At the r2SCAN+rVV10 level, KH2PO4 (Cc) shows a formation enthalpy of -2.00 eV atom⁻¹. In experiments on KH2PO4 (I-42d), the formation enthalpy is -1568 kJ/mol (298.15 K, National Bureau of Standards evaluation).
According to r2SCAN+rVV10, TlBiO2 (P2_1/m) has a formation enthalpy of -1.10 eV atom⁻¹.
According to r2SCAN+rVV10, Hg3IBr5 (Cc) has a formation enthalpy of -0.50 eV atom⁻¹.
According to DFT (PBE), Sm2ZrN3 (P-3m1) has a formation enthalpy of -1.55 eV atom⁻¹.
According to DFT (PBE), Li3Si (P2/m) has a formation enthalpy of -0.26 eV atom⁻¹.
According to DFT (r2SCAN), CaP2N4 (P2_1) has a formation enthalpy of -1.04 eV atom⁻¹.
According to DFT (r2SCAN), Hf4Re5Be3 (P6_3/mmc) has a formation enthalpy of -0.33 eV atom⁻¹.
At the r2SCAN+rVV10 level, BaPbBr4 (P-1) shows a formation enthalpy of -1.77 eV atom⁻¹.
At the DFT (PBE) level, Th3Ni3Sb4 (I-43d) shows a formation enthalpy of -0.92 eV atom⁻¹.
According to DFT (r2SCAN), K4Nb2Mo3O16 (Fmm2) has a formation enthalpy of -2.37 eV atom⁻¹.
According to DFT (r2SCAN), Ba2Bi2O5 (C2/m) has a formation enthalpy of -1.97 eV atom⁻¹.
At the HSEsol level, Tl2HgSnTe4 (I-42m) shows a formation enthalpy of -0.28 eV atom⁻¹.